Computed values

Formula; Space group; System; Theory; Remark; Result; measured
Br4 Hf1 I2 Rb2; C2/m, monoclinic; -; PBEsol; without LO-TO splitting; highest zone-center phonon frequency 196 cm⁻¹; -
ordered Sn0.125Si0.875; P-4m2, tetragonal; (001) biaxial strain, ε = -0.5%; PBEsol; -; volume 21.4 Å³ per atom; -
Ge2 Mn2 S1 Te3; R3m, rhombohedral; -; r²SCAN+rVV10; not the ground state; "spin polarisation near the Fermi level 96.26 %; largest spin moment on one atom 4.556 μB"; -
ordered In0.2Ga0.8N; Imm2, orthorhombic; -; PET-OMAD-S (machine-learned potential); -; bulk modulus 168 GPa; -
CdZn2Se3; P3m1; -; SCAN; -; computed smallest direct gap 1.212 eV; -
Au3 Mn1 S4; I-42m, tetragonal; -; LDA; -; computed band gap 0.00 eV; -
chalcopyrite ZnSnN2; -; under an applied pressure of 7.5 GPa; MS-B86bl; -; volume 13.1 Å³ per atom; -
Se6 Ta1 Ti1 Zr1; P3m1, trigonal; (0001) biaxial strain, ε = -0.75%; HSE12; -; density of states within about 0.2 eV of the Fermi level 0.253 states/eV per atom; -
Na2 S1 Sn1 Te2; P3m1, trigonal; -; PET-OMAD-S (machine-learned potential); -; volume 26.8 Å³ per atom; -
Ag1 Al1 Cl6 Cs1 Fr1; F-43m, cubic; -; r2SCAN; -; "density 4.308 g/cm³; mean distance to the nearest neighbour 2.655 Å; lattice constant a 10.28 Å; mean distance from the Al site to its 6 nearest neighbours 2.356 Å"; -
Au1 Fe1 Ni1; I4mm, tetragonal; -; PBEsol; -; "density of states within about 0.2 eV of the Fermi level 0.981 states/eV per atom; mean Fermi velocity 2.913 10⁵ m/s; spin polarisation near the Fermi level -66.68 %; largest spin moment on one atom 2.777 μB"; -
Ga3As3Te4Se2; P-1; -; PBEsol; -; lowest optical phonon at the zone centre (negative if imaginary) -63.13 cm⁻¹; -
Zn2HgAsI3; Pm; +1.6% biaxial strain in the (010) plane; HSE06; -; "lattice constant a 7.341 Å; lattice constant b 4.461 Å; lattice constant c 7.827 Å; density 5.099 g/cm³; mean distance to the nearest neighbour 2.569 Å; shortest distance from Hg to its first shell of neighbours 2.510 Å"; -
wurtzite InSb; -; +0.75% strain applied along the [0001] axis; LDA; -; lowest optical phonon at the zone centre (negative if imaginary) 30.69 cm⁻¹; -
ordered IrGa0.5Al0.5; P4/mmm, tetragonal; -; PBEsol; -; elastic Debye temperature 300.3 K; -
Ag3 S2 Se2 V1; Cmm2, orthorhombic; constrained to the Na3VS2Se2 lattice; HSE06; -; computed band gap 1.64 eV; -
In2Al2Te3S3; Cm; -; rVV10; doubtful: the gap is so narrow that the bands may be inverted; mean electron effective mass 0.54 electron masses; -
Al2 S4 Te1; C2/m, monoclinic; -; rev-vdW-DF2; -; volume 23.3 Å³ per atom; -
Ge3 S2 Se4; P-3m1, trigonal; -; vdW-DF2; without LO-TO splitting; highest zone-center phonon frequency 304 cm⁻¹; -
Sc3GaO; P63/mmc; -; LDA; doubtful: the average over energy may be far from the value at the Fermi level itself, and can even change the other way; density of states within about 0.2 eV of the Fermi level 0.985 states/eV per atom; -
Nb1 Si2; P21/m, monoclinic; -; PBEsol; -; volume 14.7 Å³ per atom; Nb1 Si2 (P6222): volume = 14.60 Å³/atom (diffraction)
Y2ZnPt3; R-3m; on the lattice of Y2ZnNi3; HISS; -; lowest optical phonon at the zone centre (negative if imaginary) 67.29 cm⁻¹; -
Cs1 Na1 Sb2 Zn2; P-3m1, trigonal; -; r2SCAN; -; formation energy -0.47 eV per atom; -
S; C2/m, monoclinic; -; LDA; -; computed smallest direct gap 1.038 eV; -
Lu3 Mg1 O1; Pm-3m, cubic; -; PET-OMAD-S (machine-learned potential); -; "longitudinal speed of sound in a polycrystal 3.696 km/s; transverse speed of sound in a polycrystal 2.036 km/s; elastic Debye temperature 248.6 K"; -
Al1 As3 In4 Sb2; R3m, rhombohedral; (0001) biaxial strain, ε = +0.75%; TM; -; density of states within about 0.2 eV of the Fermi level 0.037 states/eV per atom; -
Cd2 Cl6 Mg3 Zn1; C2/m, monoclinic; -; PET-OMat-S (machine-learned potential); -; formation energy -1.38 eV per atom; -
NiAs-type ScTe; -; -; OFR2; -; "density of states within about 0.2 eV of the Fermi level 0.731 states/eV per atom; mean Fermi velocity 3.525 10⁵ m/s"; -
Ca1 Cu1 N1; P42/mmc, tetragonal; -; SCAN; -; computed smallest direct gap 0.573 eV; -
Ba4 Br1 Sb1 Te2; I4/mmm, tetragonal; -; PBEsol; -; formation energy -1.69 eV per atom; -
Au2 Na4 P1 Sb1; Amm2, orthorhombic; -; PET-OMat-S (machine-learned potential); -; volume 24.4 Å³ per atom; -
Au1 Rh1 Ti1; C2/c, monoclinic; -; HISS; -; lowest optical phonon at the zone centre (negative if imaginary) 63.30 cm⁻¹; -